{"formula": "GaBAs2", "sg": "P3m1", "case": "(11-20) surface, 9.3 Å film", "xc": "GGA-PBE", "surface energy [J/m2]": 0.22}
{"formula": "epsilon-indium(II) selenide", "case": "two-dimensional structure, 1L", "xc": "PBE+D3(BJ)", "electron affinity [eV]": 4.33, "measured": "InSe (layered, R3m): electron affinity 4.45 eV (few layers)"}
{"formula": "YSc2AlN4", "sg": "Cmmm", "xc": "PET-OMat-S (machine-learned potential)", "remark": "doubtful: the cell and its end members may not have kept one structure", "energy of mixing from YSc3N4 and YAl3N4 in the Cmmm structure [meV/atom]": 21.73}
{"formula": "(010)-oriented AlGaInAs3 surface", "sg": "Cm", "case": "4.1 Å slab", "xc": "revPBE", "ionization potential [eV]": 5.14}
{"formula": "(100)-oriented In2CuAgS4 surface", "sg": "I-4", "case": "8.4 Å slab", "xc": "r²SCAN", "remark": "doubtful: it includes the strain energy of another functional's geometry", "surface energy [J/m2]": 0.90}
{"formula": "NbAs2", "sg": "C2/m", "case": "(010) surface, 6.8 Å film", "xc": "GGA-PBE", "work function [eV]": 4.47}
{"formula": "germanium(IV) oxide", "sg": "I41/amd", "case": "sulfur substitutional on oxygen, 1 out of 20", "xc": "PBE0@PBE", "theoretical widest gap near the Fermi level [eV]": 3.540, "theoretical gap between filled and empty levels [eV]": 3.540, "measured": "undoped GeO2 (rutile, P42/mnm): band gap 4.6 eV (single crystal, spectroscopic ellipsometry)"}
{"formula": "Pb2SSe", "sg": "P3m1", "xc": "GGA-PBEsol", "lattice constant a [Å]": 5.041, "lattice constant c [Å]": 6.017, "density [g/cm³]": 6.589, "mean distance to the nearest neighbour [Å]": 2.910, "shortest distance between two atoms [Å]": 2.910}